First-principles data

ZrSn3S8 (space group P2/m), sheet, 1 layer by r²SCAN+D3(BJ) => energy of cleavage 0.30 J/m²
CrSe2, two-dimensional (2D) nanosheet by PBE => length of lattice vector a 3.456 angstrom, average nearest-neighbor distance 2.489 angstrom, thickness t measured between outermost atomic centres 2.978 angstrom, mean bond length at the Cr site for 6-fold coordination 2.489 angstrom
θ-Al2O3 (space group C2/m) by PBE => atomic volume 9.7 Å³/atom; vs experiment: volume = 9.37 Å³/atom (diffraction)
Al2InO6Y (space group R32) by PBE => atomic volume 10.4 Å³/atom
AgBaO2, (001)-oriented film, about 9 Å thick (on the ordered crystal's own axes) by PBE => EA 3.32 eV
MgSnTe4Ti (space group R3m), two-dimensional (2D) nanosheet, 1 layer by rev-vdW-DF2 => DOS near EF (about ±0.2 eV) 0.546 states/eV per atom, near-EF spin polarization 55.55 %, maximum atom-resolved spin moment 0.485 μB
CdI2 (space group R3m), sheet, 3 layers by HSE06+D3(BJ) => ionization potential 6.92 eV
zinc-blende InP (space group F-43m) by PBE0@PBE => computed Eg 1.69 eV; vs experiment: band gap = 1.34 eV (zinc blende, 300 K)
B2 AuMg (space group Pm-3m), (110) surface, 13.8 Å film by PBE+D3 (remark: doubtful: it includes the strain energy of another functional's geometry) => γ_surf 1.54 J/m²
diamond cubic Si (space group Fd-3m), (111) facet, 15.7 Å film, hydrogen-capped by PBE => ionization potential 4.79 eV
ordered AuBr0.75Cl0.25 (space group Imm2) by PBE+D3(BJ) => hole conductivity effective mass (directional harmonic mean) 0.409 mₑ, highest Γ-point phonon frequency of the simulation cell 298.3 cm-1, energy relative to the composition-weighted average of AuCl and AuBr in their I41/amd forms 0.044 meV per atom
ZnP2 (space group P41212), (001) surface, 9.2 Å film by PBEsol => ionization potential 5.06 eV
As2GaIn2P (space group Cm), (010) facet, 6.2 Å film by PBEsol => ionization potential 5.06 eV
LiCaAlF6 (space group P312), (11-20) surface, 10.0 Å film by PBE+D3 => EA 2.32 eV
orthorhombic GeS, Br-for-S substitution (Br_S), under +1.2% of biaxial strain in the (100) plane, 12.5% Br by r²SCAN+rVV10 => computed max. energy gap near EF 0.863 eV, computed E_gap (HOMO-LUMO) 0.000 eV; vs experiment: undoped GeS (Pnma): band gap = 1.8 eV (300 K)
Ga4Te3Se, sheet by PBE+D3(BJ) (remark: doubtful) => EA 4.01 eV